First-principles data

According to MACE-MPA-0 (machine-learned potential), Ti3GeN4O2 in No. 1 has a K0 of 59 GPa.
At the r2SCAN meta-GGA level, the (010) facet of NaCuO2 (sodium copper oxide) in No. 12 (thickness t = 4.2 Å) shows an EA of 4.70 eV.
At the PET-OMat-S (machine-learned potential) level, the (10-10) surface of TiNbAlC in P-3m1 (8.0 Å film) shows a surface energy per unit area of 2.52 J m⁻².
According to DFT (PBEsol), the SnSiO4(010) surface in No. 65 (thickness t = 6.4 Å) has an EA of 5.88 eV.
At the r2SCAN meta-GGA level, the CsCl-type YCu(110) surface (thickness t = 7.4 Å) shows a vacuum work function of 3.22 eV.
According to r2SCAN meta-GGA, MnNiAlSi (manganese nickel aluminum silicide) in No. 216 (remark: doubtful: it includes the strain energy of another functional's geometry) has a heat of formation of -0.31 eV atom⁻¹.
At the rVV10 level, neutral antisite Mo on the Te sublattice (next to 3 Mo) in WMo3Se4Te4 in No. 44 (24-atom simulation cell) shows a mean radial displacement of the defect's first coordination shell (positive outward) of -0.158 Å and a maximum atomic displacement in the host lattice of 0.185 Å.
At the DFT (PBEsol) level, substitutional Fe on the vanadium site (site 2 of 2) in TaVP2 (tantalum vanadium phosphide) in No. 5 (doped with 16.7% iron) (remark: doubtful: the moment doesn't fit the electron count, so bands are partly filled on this k-mesh) shows a net spin magnetisation per cell of 1.862 μB and a highest spin moment of any atom of 1.426 μB.
At the DFT (PBE) level, neutral antisite Mg on the Ta sublattice (site 1 of 2) in MgHfTa2O8 (magnesium hafnium tantalum oxide) in No. 5 (24-atom simulation cell) shows a net spin magnetisation per cell of 3 μB.
According to DFT (PBE), substitutional Bi on the Ta site (3-fold site) in TaTiN2 (tantalum titanium nitride) in No. 174 (doped with 16.7% bismuth) has a density of states within about 0.4 eV of the Fermi energy of 0.402 states/eV per atom.
According to DFT (PBEsol), neutral H in an interstitial position in MgZn5Se3Te3 in No. 156 (36-atom simulation cell) (remark: doubtful) has a net spin magnetisation per cell of 0.154 μB and a highest spin moment of any atom of 0.021 μB.
At the DFT (PBE) level, the (100) facet of WMoSi4 (tungsten molybdenum silicide) in No. 12 (thickness t = 8.1 Å) shows an average nearest-neighbor distance of 2.562 Å, a film thickness t from the outermost nuclear positions of 6.235 Å and a min. internuclear distance of 2.529 Å.
According to HSE06 hybrid DFT, the (111) surface of cubic Ag2O in Pn-3m (5.4 Å film) has an ionization potential of 5.96 eV.
At the DFT (PBEsol) level, TiGeSi in C2/c shows a unit-cell edge length a of 4.878 Å, a length of lattice vector b of 8.362 Å, a c-axis lattice parameter of 4.950 Å, a theoretical density of 5.615 g cm⁻³, an average nearest-neighbor distance of 2.563 Å and a β (conventional cell) of 119.5 degrees.
At the DFT (PBEsol) level, the BaCdAsF(100) surface in No. 129 (thickness t = 6.6 Å) shows an EA of 2.95 eV.
At the DFT (PBEsol) level, a nanosheet of SnPtSe4 (tin platinum selenide) in No. 12 (1 monolayer) shows an ionization potential of 5.45 eV.
At the DFT (PBE) level, substitutional vanadium on the Hf site in HfGeO4 in No. 15 (site fraction 1/4) (remark: doubtful) shows a ΔE_sub of 5.37 eV.
At the PBE+D3(BJ) level, the (11-20) facet of RbKH2 (rubidium potassium hydride) in No. 166 (thickness t = 4.1 Å) shows an ionization potential of 3.42 eV.
At the SevenNet-0 (machine-learned potential) level, a nanosheet of 1T-TiSe2 (1 monolayer) (remark: doubtful: it includes the strain energy of another functional's geometry) shows a heat of formation of -1.14 eV atom⁻¹.
At the DFT (PBEsol) level, LaPO4 in No. 141 shows an orientationally averaged electronic relative permittivity εr,∞ of 3.422, a long-wavelength refractive index n∞ averaged over polarisation directions of 1.850 and a Δn (ne − no) of 0.117. Experiment gives LaPO4 (monazite, P21/c) a refractive index of 1.785 (at 589 nm, least principal value).
According to DFT-LDA, the (11-20) surface of Zn2SSe in R3m (5.8 Å film) (remark: doubtful: it includes the strain energy of another functional's geometry) has a surface energy per unit area of 0.60 J m⁻².
According to DFT (PBEsol), Eu2SeS in No. 123 has a calculated bandgap energy of 0.00 eV.
At the DFT-LDA level, a sheet of TiAsI in P3m1 (1 layer) shows a cleavage energy Ecl of 0.32 J m⁻².
According to DFT (PBEsol), the neutral Si self-interstitial in beta-Si3N4 (28-atom host supercell, Si-rich regime) has a formation enthalpy of 5.94 eV.
At the DFT (PBE) level, Ga4Sb3As in P-43m shows a theoretical density of 5.259 g cm⁻³, an average nearest-neighbor distance of 2.596 Å, a unit-cell edge length a of 6.101 Å, a mean interatomic distance between arsenic and its 4 nearest neighbouring atoms of 2.549 Å and a mean interatomic distance between antimony and its 4 nearest neighbouring atoms of 2.674 Å.
At the DFT (PBEsol) level, substitutional Sb on the Nb site in NbO2 (niobium oxide) in No. 88 (site fraction 1/8) (remark: doubtful) shows a ΔE_sub of 4.41 eV.
According to Stillinger-Weber (force field), ZnCd4SSe2Te2 in No. 8 has a S-wave velocity of the polycrystalline material of 2.155 km s⁻¹ and a Debye temperature from elastic wave velocities of 234.9 K.
At the DFT (PBEsol) level, substitutional C on the N site (next to 3 V) in Ga3V3N8 (gallium vanadium nitride) in No. 174 (site fraction 1/16) shows a unit-cell edge length a of 8.177 Å, a c-axis lattice parameter of 3.122 Å, a doped-site bond distance d_avg, averaged over the 3 nearest neighbours of 1.905 Å and a relative change in volume per atom of 0.600 %.
According to DFT-LDA, the (001) surface of Ti in Fm-3m (10.3 Å film) has a vacuum work function of 4.04 eV. In experiments on Ti (P63/mmc), the work function is 4.33 eV (clean surface in vacuum).
According to DFT (PBE), ilmenite-type ZnSnO3 has a unit-cell edge length a of 5.379 Å and a c-axis lattice parameter of 14.29 Å. When it is measured, a = 5.284, c = 14.091 Å (powder, X-ray diffraction).
At the PET-OMat-S (machine-learned potential) level, Hg2Zn3S5 (mercury zinc sulfide) in No. 160 shows a Voigt–Reuss–Hill shear modulus of 23.61 GPa, a Hill-averaged Young's modulus of 62.41 GPa, a VRH Poisson's ratio of 0.322, a polycrystalline P-wave velocity of 4.032 km s⁻¹, a S-wave velocity of the polycrystalline material of 2.066 km s⁻¹ and a Debye temperature from elastic wave velocities of 243.2 K.
At the PBE+D3(BJ) level, substitutional C on the N site (site 4 of 8) in GeSi2N4 in No. 6 (site fraction 1/16) shows a net spin magnetisation per cell of 1 μB and a highest spin moment of any atom of 0.564 μB.